First-principles data

V2NbN3 [P-6], +1.5% equibiaxial strain in (0001)
functional: r²SCAN
lattice constant a: 5.083 Å
lattice constant c: 2.769 Å
density: 6.345 g/cm³
mean distance to the nearest neighbour: 1.977 Å
shortest distance from Nb to its first shell of neighbours: 2.150 Å
longest distance from Nb to its first shell of neighbours: 2.150 Å

Zr4SSe6Te [P3m1], +1% equibiaxial strain in (0001)
functional: GFN1-xTB (tight binding)
remark: doubtful: it relaxed to a cell whose proportions differ from the given one's by over 8%
density of states within about 0.4 eV of the Fermi level: 0.533 states/eV per atom
energy relative to the unstrained cell: 1.442 meV/atom
mean in-plane stress, positive in tension: 0.863 GPa

NbW3Se6Te2 [Pm]
functional: optB88-vdW
volume: 23.3 Å³/atom

ordered Sn0.5Si0.5O2 [Cmmm], +2% equibiaxial strain in (001)
functional: GGA-PBEsol
lattice constant a: 6.401 Å
lattice constant b: 6.566 Å
lattice constant c: 2.920 Å
density: 5.705 g/cm³
mean distance to the nearest neighbour: 1.857 Å
shortest distance from Si to its first shell of neighbours: 1.800 Å

CuGe2Zn3O6 [P4mm], on the lattice of CuGe2Sn3O6
functional: GGA-PBE
net magnetic moment: 0.01 μB/atom

D03-ordered triiron aluminide
functional: TPSS
volume: 11.5 Å³/atom

NbW3S8 [Pmm2], +2.4% equibiaxial strain in (010)
functional: PBE+D3(BJ)
density of states within about 0.4 eV of the Fermi level: 0.222 states/eV per atom
energy relative to the unstrained cell: 17.30 meV/atom
mean in-plane stress, positive in tension: 6.234 GPa

CrMnPAs [P3m1]
functional: GGA-PBEsol
formation energy: -0.33 eV/atom

Ga2BAs3 [P3m1]
functional: GGA-PBE
lattice constant a: 3.849 Å
lattice constant c: 9.529 Å
density: 5.094 g/cm³
mean distance to the nearest neighbour: 2.283 Å

CdHgZn2Te4 [R3m], +1.5% equibiaxial strain in (0001)
functional: GGA-PBEsol
remark: doubtful: the gap is so narrow that the bands may be inverted
mean electron effective mass: 0.02 m_e

Cu2HgSiTe4 [I-4]
functional: PET-MAD-S 1.6 (machine-learned potential)
shear modulus (Hill average): 21.03 GPa
Young's modulus (Hill average): 55.78 GPa
elastic constant C11: 70.55 GPa
elastic constant C12: 44.18 GPa
elastic constant C13: 45.29 GPa
elastic constant C33: 69.62 GPa

yttrium phosphide [Fm-3m]
functional: PET-OMat-S (machine-learned potential)
bulk modulus: 82 GPa

β-HGaO2, +1% equibiaxial strain in (001)
functional: mBJ
computed smallest direct gap: 5.296 eV
experiment: HGaO2 (Pnma): band gap 4.9 eV (nanostructure, UV-vis absorption)

Fe4P [Pm-3m]
functional: LDA
remark: doubtful
net magnetic moment: 1.43 μB/atom

tetragonal diplatinum silicide, -1% equibiaxial strain in (001)
functional: PBEsol+SOC
density of states within about 0.2 eV of the Fermi level: 0.240 states/eV per atom
mean Fermi velocity: 10.34 10⁵ m/s

NbTi3O8 [C222], +1% biaxial strain in the (001) plane
functional: GGA-PBE
longest distance from O to its first shell of neighbours: 2.028 Å
strain normal to the (001) plane: -1.130 %

NiAgAl2 [R3m]
functional: PW91
volume: 15.0 Å³/atom

Ir2PtNiGe4 [Pm]
functional: WC
density of states within about 0.2 eV of the Fermi level: 0.198 states/eV per atom

wurtzite cadmium selenide [P63mc]
functional: r2SCAN0
computed smallest direct gap: 2.421 eV
experiment: band gap 1.74 eV (α, 298 K)

Mo3ReS8 [Pmm2], uniaxial strain ∥ [100]: -1%
functional: PBE+D3(BJ)
longest distance from Mo to its first shell of neighbours: 2.443 Å
mean transverse strain: 0.216 %

tetragonal calcium titanate [I4/mcm], uniaxial strain ∥ [110]: -2%
functional: GGA-PBE
remark: doubtful
mean electron effective mass: 0.79 m_e

TaWCN [P31m]
functional: PET-OMAD-S (machine-learned potential)
shear modulus (Hill average): 222.5 GPa
Young's modulus (Hill average): 548.8 GPa
elastic constant C11: 604.7 GPa
elastic constant C12: 198.1 GPa
elastic constant C13: 181.0 GPa
elastic constant C33: 772.0 GPa

zinc-blende mercuric oxide
functional: PBE0
remark: doubtful: the k-mesh, or the interpolation on it, may be too coarse
computed band gap: 0.63 eV
experiment: HgO (montroydite, Pnma): band gap 1.9 eV

ScAl2B5As8 [Cm]
functional: PET-OMAD-S (machine-learned potential)
bulk modulus: 80 GPa

Lu2ScMg9 [P-3m1]
functional: PET-OMAD-S (machine-learned potential)
lowest optical phonon at the zone centre (negative if imaginary): 40.88 cm⁻¹

ordered Ge0.25Sn0.75O2 [P3]
functional: GGA-PBEsol
volume: 22.1 Å³/atom

Ti3VSi4 [Pm], under 10 GPa pressure
functional: GGA-PBEsol
lattice constant a: 4.838 Å
lattice constant b: 3.558 Å
lattice constant c: 6.194 Å
density: 4.781 g/cm³
mean distance to the nearest neighbour: 2.407 Å
shortest distance from Ti to its first shell of neighbours: 2.459 Å

ZnCdGa4O8 [F-43m], under 5 GPa pressure
functional: HSE06@PBE
computed smallest direct gap: 3.784 eV

Ti3SiC4 [P-43m]
functional: r²SCAN
density: 3.660 g/cm³
mean distance to the nearest neighbour: 1.964 Å
lattice constant a: 4.637 Å
mean distance from the Ti site to its 4 nearest neighbours: 2.039 Å

InGaAl4N6 [P3m1]
functional: PET-OMat-S (machine-learned potential)
remark: without LO-TO splitting
highest zone-center phonon frequency: 821 cm-1

NbWO4 [Cmmm], shear strain of +4.5% between the [001] and [100] directions
functional: GGA-PBE
remark: doubtful: the average over energy may be far from the value at the Fermi level itself, and can even change the other way
density of states within about 0.2 eV of the Fermi level: 0.476 states/eV per atom

rock-salt TiN [Fm-3m], +3% biaxial strain in the (110) plane
functional: GGA-PBE
density of states within about 0.2 eV of the Fermi level: 0.419 states/eV per atom
mean Fermi velocity: 6.995 10⁵ m/s
energy relative to the unstrained cell: 29.45 meV/atom
mean in-plane stress, positive in tension: 15.53 GPa